Simulation summary

Formula & Space group & Case & lab value & Functional & Remark & Volume [Å³/atom] \\
\hline
hexagonal NbMoN₂ & P6̄m2, no. 187 & - & - & PET-OMat-S (machine-learned potential) & - & 10.6 \\
orthorhombic TaCu₂ & Immm, no. 71 & - & - & PBEsol & - & 13.6 \\
monoclinic AgCd₂SbSe₄ & Cm, no. 8 & - & - & PBEsol & - & 27.2 \\
rhombohedral SnGe₁₂Si & R3m, no. 160 & - & - & GFN1-xTB (tight binding) & - & 24.7 \\
hexagonal Ni₃Sn & - & under an applied pressure of 2 GPa & Ni3Sn (P63/mmc) at ambient pressure: volume 12.89 Å³/atom (diffraction) & OFR2 & - & 12.3 \\
Sc2TiCu & P4/mmm & - & - & PBEsol & - & 18.1 \\
tetragonal HfIr & P4/mmm, no. 123 & - & - & WC & - & 17.1 \\
Ga2AlN2P & P3m1 & - & - & r²SCAN & - & 13.8 \\
rhombohedral ordered In₀.₄Al₀.₆As₀.₂Sb₀.₈ & R3m, no. 160 & - & - & r²SCAN & - & 30.3 \\
BaSrZn2 & R3m & - & - & HSE06 & - & 38.3 \\
orthorhombic YInRu₂O₇ & Imma, no. 74 & - & - & HISS & not the ground state & 11.4 \\
monoclinic C₅FeS₅ & C2/c, no. 15 & - & - & rVV10 & - & 22.2 \\